Task: estimate the HSE06 result for LiLa2NbO6 (P21/c).
Answer: shortest La–neighbor distance in the first coordination shell 2.379 angstrom and longest La bond length in the first coordination shell 2.828 angstrom

Q: What does LDA give for HfSiC2 (P6_3mc)?
A: The calculated direct band gap is 1.092 eV.

Task: estimate the r²SCAN+D3(BJ) result for VAlSe4 (P2/m) (in the unit cell of AlTaSe4).
Answer: density of states within about 0.2 eV of the Fermi energy 0.540 states/eV per atom, DOS spin polarization near E_F 43.41 % and largest on-site spin moment 1.010 Bohr magnetons

Q: What does PBEsol give for In3KP2Te2 (P-4m2) (remark: doubtful: the gap is so narrow that the bands may be inverted)?
A: The m_e* is 0.10 m0.

Task: estimate the BEEF-vdW result for PbAg4 (R-3m).
Answer: volume 21.6 A^3/atom

Q: What does vdW-DF-cx give for Ni4Pd3Pt (I4/mmm)?
A: The density of states within about 0.2 eV of the Fermi energy is 1.597 states/eV per atom, the DOS spin polarization near E_F is -69.75 % and the largest on-site spin moment is 0.758 Bohr magnetons.

Task: estimate the HSE06 result for MoV2O8 (Cmm2) ((010) plane strained biaxially by +2%, remaining dimensions unchanged).
Answer: calculated direct band gap 2.586 eV

Task: estimate the HSE06 result for AgYBa2O4 (P4/mmm).
Answer: E_f -2.51 eV per atom

Q: What does r²SCAN give for V5Ge (Cmmm) ((100) biaxial strain, ε = +1.5%)?
A: The longest V bond length in the first coordination shell is 3.193 angstrom and the lattice strain perpendicular to the (100) planes is -1.791 %.

Task: estimate the PBEsol result for D03 trimanganese silicide (uniaxially strained by +1% along [111]) (remark: doubtful).
Answer: volume 10.8 A^3/atom
In the lab, unstrained Mn3Si (Fm-3m) shows a volume of 11.67 Å³/atom (diffraction).

Q: What does PBEsol give for Co2MgCa2 (Immm) (in the unit cell of Ca2MgRh2)?
A: The density of states within about 0.2 eV of the Fermi energy is 1.002 states/eV per atom, the DOS spin polarization near E_F is -59.11 %, the shear modulus (VRH average) is 25.25 GPa, the modulus of elasticity (Hill average) is 62.49 GPa, the largest on-site spin moment is 0.915 Bohr magnetons and the Poisson's ratio (Hill) is 0.238.

Q: What does r²SCAN give for Co3Mn2 (R-3m)?
A: The E_f is -0.15 eV per atom.

Task: estimate the PBEsol+DMFT result for cubic NiLaO3.
Answer: long-time d-shell moment in the paramagnet (maximum over sites) 0.493 Bohr magnetons, largest instantaneous d-shell magnetic moment 1.323 Bohr magnetons and mass enhancement m*/m 2.538

Q: What does SCAN+rVV10 give for GeSi6C3 (R3m) (at 1.5 GPa) (remark: doubtful: the cell's symmetry or starting geometry may have kept it from a lower structure)?
A: The density of states within about 0.2 eV of the Fermi energy is 0.274 states/eV per atom.

Task: estimate the PBEsol result for USeAs (P4/nmm).
Answer: volume 20.9 A^3/atom
In the lab, it shows a volume of 22.11 Å³/atom (diffraction).

Task: estimate the HSE06 result for PbGeTeO6 (P312).
Answer: calculated VBM–CBM gap 3.64 eV